stannite SnCdCu₂S₄, at 1.5 GPa by LDA (remark: without LO-TO splitting) -> top optical phonon 353 cm⁻¹
BeO (P4₂/mnm), +4.5% uniaxial strain along [100], other dimensions held by r2SCAN (remark: without LO-TO splitting) -> top optical phonon 969 cm⁻¹ [lab value: unstrained BeO (bromellite, P63mc): highest zone-centre phonon = 1097 cm⁻¹ (Raman)]
B4 ZnO, -1% biaxial strain in the (10-10) plane by Tersoff (force field) (remark: without LO-TO splitting) -> top optical phonon 697 cm⁻¹ [lab value: unstrained ZnO (P63mc): highest zone-centre phonon = 551.7 cm⁻¹ (single crystal, 10 K, inelastic neutron scattering)]
Co₄MnY (F-43m) by PBEsol (remark: without LO-TO splitting) -> top optical phonon 330 cm⁻¹
Co₂N (Pnnm), +1.8% shear strain between [010] and [100] by r2SCAN (remark: without LO-TO splitting) -> top optical phonon 636 cm⁻¹
Al₄PAs₂Sb (I-4) by PET-OMAD-S (machine-learned potential) (remark: without LO-TO splitting) -> top optical phonon 387 cm⁻¹
La6MoO12 (R-3), at 6 GPa by r2SCAN (remark: without LO-TO splitting) -> top optical phonon 750 cm⁻¹
NbHf₂As (P4/mmm) by r2SCAN (remark: without LO-TO splitting) -> top optical phonon 212 cm⁻¹
CMo2 (P-3m1), +1.5% biaxial strain in the (10-10) plane by PBEsol (remark: without LO-TO splitting) -> top optical phonon 627 cm⁻¹
Ag2PbTiS2Se2 (C2), on the lattice of Ag2PbSnS2Se2 by PBEsol (remark: without LO-TO splitting) -> top optical phonon 368 cm⁻¹
Hg₂Cd₄S₃TeSe₂ (Cm), -1.2% biaxial strain in the (001) plane by SevenNet-0 (machine-learned potential) (remark: without LO-TO splitting) -> top optical phonon 264 cm⁻¹
Hg4SSe2Te (P-4m2) by PBEsol (remark: without LO-TO splitting) -> top optical phonon 222 cm⁻¹
Ba2TlIO6 (R-3) by r2SCAN (remark: without LO-TO splitting) -> top optical phonon 654 cm⁻¹
Sn3Pb3S2Se4 (C2), +1% biaxial strain in the (010) plane by PET-OMat-S (machine-learned potential) (remark: without LO-TO splitting) -> top optical phonon 176 cm⁻¹
PdZrSi (F-43m) by PBEsol (remark: without LO-TO splitting) -> top optical phonon 268 cm⁻¹
MgS (Pmmn) by PBEsol (remark: without LO-TO splitting) -> top optical phonon 417 cm⁻¹ [lab value: MgS (Fm-3m): highest zone-centre phonon = 240 cm⁻¹ (infrared spectroscopy)]
V₅Ta (P-3m1) by PET-MAD-S 1.6 (machine-learned potential) (remark: without LO-TO splitting) -> top optical phonon 252 cm⁻¹
MgAgLiSiSe₃Te (P1) by r2SCAN (remark: without LO-TO splitting) -> top optical phonon 416 cm⁻¹
B₇N₄As₃ (I-4m2) by r2SCAN (remark: without LO-TO splitting) -> top optical phonon 1026 cm⁻¹
InGaAl2Sb4 (P-4m2), at 3 GPa by PBEsol+D3 (remark: without LO-TO splitting) -> top optical phonon 351 cm⁻¹
GePTe3 (R-3), -1.5% biaxial strain in the (0001) plane by r2SCAN+D3(BJ) (remark: doubtful: it relaxed to a cell whose proportions differ from the given one's by over 8%; without LO-TO splitting) -> top optical phonon 305 cm⁻¹
Ag₂CO₃ (P2₁/m), at 5 GPa by CAM-B3LYP (remark: without LO-TO splitting) -> top optical phonon 1602 cm⁻¹
chalcopyrite ZnSiN₂, +1% biaxial strain in the (110) plane by PBEsol (remark: without LO-TO splitting) -> top optical phonon 863 cm⁻¹
Al₂Ga₂AsSb₃ (R3m) by PET-OMat-S (machine-learned potential) (remark: without LO-TO splitting) -> top optical phonon 347 cm⁻¹